Simulation summary

HgV2O4 [I41/a]
functional: r2SCAN meta-GGA
max. atomic spin moment ms: 1.850 μB

Be3 O4 Zn1 [Amm2, #38]
functional: DFT (PBE)
bulk modulus B: 168 GPa

Li4 O5 Te1 [P-1, #2]
functional: DFT (PBEsol)
crystal density: 4.267 g/cc
average nearest-neighbor distance ⟨dNN⟩: 1.975 angstrom
a: 5.111 angstrom
lattice parameter b: 5.167 angstrom
unit cell dimension c: 7.767 angstrom
avg. 1NN shell distance (Li site): 2.130 angstrom
experimental value: a = 5.098, b = 5.175, c = 7.749 Å (on the paper's own axes)

Ga1 In2 P3 [Imm2, #44], shear strain of +6.75% between the [010] and [001] directions
functional: r2SCAN meta-GGA
remark: without LO-TO splitting
maximum zone-center phonon frequency (no LO-TO splitting): 370 cm-1

Co1 Ni1 Si4 [P4/mmm, #123]
functional: DFT (PBE)
density of electronic states g(E) within roughly 0.2 eV on either side of the Fermi level: 0.179 states/eV per atom

ordered W0.75Mo0.25S0.5Se1.5 [Pm, #6], uniaxial strain ∥ [010]: -1.5%
functional: PBE+D3(BJ)
atomic volume: 19.1 Å3/atom

InGaSb2 [P3m1]
functional: DFT (PBE)
bulk modulus B: 39 GPa

LiNbO3-type magnesium metastannate, under an applied pressure of 5 GPa
functional: HSE06@PBE
computed bandgap energy: 4.34 eV
experimental value: MgSnO3 (phase not stated): optical gap 3.38 eV (film, direct allowed, spray-deposited from 1:1 Mg:Sn solution, annealed at 500 C, Tauc plot)

trisilicon tetranitride [I-43d, #220], lattice fixed to that of Ge3N4
functional: SCAN
computed Eg^dir: 3.072 eV
experimental value: unstrained Si3N4 (c (cubic), Fd-3m): band gap 4.8 eV

copper dichloride [P-3m1, #164]
functional: PBEsol+D3(BJ)
net magnetization: 0.33 μB per atom

Ba1 Ni2 O7 Y2 [I4/mmm, #139]
functional: r2SCAN meta-GGA
computed E_CBM − E_VBM over the mesh k-points only (may exceed the true Eg, taken as 0 if below 0.1 eV): 0.00 eV

C2 N3 Ti5 [C2/m, #12], +1.5% equibiaxial strain in (001)
functional: DFT (PBEsol)
computed bandgap energy: 0.00 eV

SrHfCu10 [P6/mmm], +0.75% biaxial strain in the (10-10) plane
functional: DFT (PBEsol)
atomic volume: 14.3 Å3/atom

ordered In0.75Ga0.25P0.5As0.5 [Amm2, #38]
functional: HSE06@PBE
computed Eg^dir: 0.790 eV

Hf1 O6 Si2 [C222, #21], -2.4% (100) biaxial strain, out-of-plane dimension fixed
functional: WC
electron effective mass m*: 0.56 m0

γ′-TiCo3
functional: DFT (PBEsol)
lowest optical phonon frequency at Γ (imaginary shown as negative): 189.1 cm-1

Co2 Hf1 Si2 V1 [Pmc2_1, #26]
functional: SevenNet-0 (machine-learned potential)
polycrystalline shear modulus in the Voigt-Reuss-Hill approximation: 57.99 GPa
VRH-averaged elastic modulus E: 159.2 GPa

F2 H1 P1 [P2_12_12_1, #19]
functional: PET-OMat-S+D3(BJ) (machine-learned potential)
atomic volume: 12.9 Å3/atom

Ag1 F2 Li1 [Cm, #8], uniaxial strain ∥ [100]: -1.6%
functional: DFT (PBEsol)
longest F bond length in the first coordination shell: 2.064 angstrom
average transverse strain: 0.728 %

SrMn2BiO6 [I4mm], -3.6% uniaxial strain along [100]
functional: r2SCAN meta-GGA
atomic volume: 11.4 Å3/atom

ordered WGe0.6Si1.4 [Fmm2, #42]
functional: SCAN
density of electronic states g(E) within roughly 0.4 eV on either side of the Fermi level: 0.138 states/eV per atom

ordered MgGe0.5Si0.5N2 [P2_1, #4]
functional: PET-OMat-S (machine-learned potential)
atomic volume: 11.4 Å3/atom

cobalt monosilicide [Pm-3m, #221], lattice fixed to that of OsSi
functional: DFT-LDA
net magnetization: 0.32 μB per atom

Sc2YAlO6 [R3]
functional: RPBE
computed Eg^dir: 4.478 eV

chalcopyrite copper indium selenide, under an applied pressure of 1 GPa
functional: DFT (PBEsol)
atomic volume: 23.8 Å3/atom
experimental value: CuInSe2 (I-42d) at ambient pressure: volume 24.30 Å³/atom (293 K, diffraction)

NiAs-type TiAs [P63/mmc], +1.6% biaxial strain in the (0001) plane, other dimensions held
functional: DFT-LDA
density of electronic states g(E) within roughly 0.2 eV on either side of the Fermi level: 0.807 states/eV per atom
mean carrier speed at the Fermi energy: 2.937 10⁵ m/s
E_strain: 6.851 meV per atom
mean biaxial stress (tension positive): 4.093 GPa

ordered AlP0.375As0.625 [Pm, #6], uniaxial strain ∥ [001]: -2.4%
functional: MS2
electron effective mass m*: 0.32 m0

Ge1 Si11 [R3, #146]
functional: PET-OMat-S (machine-learned potential)
E_form: 0.01 eV/atom

W2Se3Te [P3m1], -0.5% biaxial strain in the (0001) plane
functional: optB88-vdW
computed Eg^dir: 1.034 eV

Cd1 K4 P2 [R-3m, #166], uniaxial strain ∥ [11-20]: +0.8%
functional: DFT (PBEsol)
remark: doubtful
static εr: 8.6

As2 Ga1 Sb1 [P3m1, #156]
functional: rSCAN
computed bandgap energy: 0.00 eV

C1 Ge2 Sn1 [P3m1, #156]
functional: rev-vdW-DF2
density of electronic states g(E) within roughly 0.2 eV on either side of the Fermi level: 0.445 states/eV per atom
mean carrier speed at the Fermi energy: 6.038 10⁵ m/s